First-principles data

Crystal	Symmetry	System	Functional	Remark	Result	measured
AlB2As3	P-6m2, #187	-	optB88-vdW	-	density of states within about 0.4 eV of the Fermi level 0.265 states/eV per atom	-
TaO2F	P4/mmm	-	PBEsol	-	lattice constant a 3.863 Å; lattice constant c 4.062 Å; density 6.354 g/cm³; mean distance to the nearest neighbour 1.956 Å; shortest distance from O to its first shell of neighbours 1.931 Å; longest distance from O to its first shell of neighbours 1.931 Å	-
TiSi2GeO8	P-1	at 8 GPa	r2SCAN	-	lattice constant a 4.312 Å; lattice constant b 5.092 Å; lattice constant c 5.102 Å; density 4.919 g/cm³; mean distance to the nearest neighbour 1.781 Å; shortest distance from Si to its first shell of neighbours 1.740 Å	-
ordered In0.5Al1.5O3	Cm, #8	-	MACE-MPA-0 (machine-learned potential)	-	formation energy -2.7 eV per atom	-
ZrTaTi2Si4	Pmmm, #47	at a pressure of 2 GPa	PBEsol	-	lattice constant a 3.627 Å; lattice constant b 4.406 Å; lattice constant c 7.563 Å; density 6.598 g/cm³; mean distance to the nearest neighbour 2.603 Å; shortest distance from Si to its first shell of neighbours 2.587 Å	-
palladium ditelluride	P-3m1, #164	-	PBE	-	volume 26 Å³ per atom	volume = 23.90 Å³/atom (113 K, diffraction)
Ta3SnS6	P63/mcm, #193	-	PBEsol	doubtful: it includes the strain energy of another functional's geometry	formation energy -1.1 eV per atom	-
AgF2	Fm-3m	-	LDA	doubtful: it includes the strain energy of another functional's geometry	energy relative to the Pbca structure 124.1 meV/atom	-
manganese telluride	Cmcm, #63	-	rSCAN	-	net magnetic moment 0.0 μB per atom	-
HfTaN2	P4/mmm, #123	-	PBEsol	-	formation energy -1.5 eV per atom	-
Pt6PbSb	P4/mmm, #123	-	MACE-MPA-0 (machine-learned potential)	without LO-TO splitting	highest zone-center phonon frequency 141 cm⁻¹	-
Ba2ZrTiO6	P4mm, #99	-	rigid-ion Morse (force field)	doubtful	volume 14 Å³ per atom	-
ordered Hf0.8Zr0.2O2	C2/m, #12	at a pressure of 10 GPa	HSE06@PBE	-	computed smallest direct gap 5.714 eV	-
AgFeNiAl	F-43m	on the lattice of RuFeNiAl	PBE	-	net magnetic moment 0.8 μB per atom	-
AuAl	R-3m, #166	-	r2SCAN	-	bulk modulus 114 GPa	-
fluorite TiO2	Fm-3m	-	LDA+U	-	bulk modulus 280 GPa	TiO2 (phase not stated): bulk modulus = 214 GPa (adiabatic)
HfZr2MoO8	P-4m2, #115	-	LDA (VWN)	-	net magnetic moment 0.2 μB per atom	-
B4N3P	P-6m2	-	PBE+D3(BJ)	-	mean electron effective mass 0.07 electron masses	-
YInAlN3	Imm2, #44	-	PBEsol	-	computed smallest direct gap 1.179 eV	-
CrCo4Si2	Pnma, #62	-	PBE	-	volume 11 Å³ per atom	-
PbCdSeTe	R3m, #160	uniaxial strain ∥ [0001]: -0.8%	AM05	-	volume 28 Å³ per atom	-
δ′-NbN	P63/mmc	-	MS2	doubtful	mean Fermi velocity 4.572 10⁵ m/s	-
GeSi2	Imm2	+1.6% biaxial strain in the (001) plane	r2SCAN	without LO-TO splitting	highest zone-center phonon frequency 476 cm⁻¹	-
ZrRuSi	P-62m, #189	-	PBE	-	computed band gap 0.0 eV	band gap = 0 eV (Fe2P type, a metal, no gap)
Ga2Al3P4As	R3m, #160	-	PBEsol	-	static dielectric constant 12	-
Al3PSb2	I-4m2, #119	-	RPBE	-	volume 27 Å³ per atom	-
strontium chromate	I41/amd, #141	-	MACE-MPA-0 (machine-learned potential)	-	shear modulus (Hill average) 15.19 GPa; Young's modulus (Hill average) 41.74 GPa; elastic constant C11 93.34 GPa; elastic constant C12 17.43 GPa; elastic constant C13 37.15 GPa; elastic constant C33 151.3 GPa	-
CuGaO2	P3m1	at 4 GPa	PBE	-	volume 12 Å³ per atom	CuGaO2 (R-3m) at ambient pressure: volume = 11.32 Å³/atom (diffraction)
4H-SiC	P63mc	started as P63mc (form 2)	PBE	doubtful: it includes the strain energy of another functional's geometry	energy relative to the P63mc (form 1) structure 0.36 meV/atom	-
ZnSnPSb	Pmm2	-	PET-OMat-S (machine-learned potential)	-	formation energy -0.1 eV per atom	-
ScTiH4	R-3m, #166	-	LDA	doubtful: it includes the strain energy of another functional's geometry	formation energy -0.8 eV per atom	-
PdNi3Ge4	Pm	-	PBEsol	-	formation energy -0.4 eV per atom	-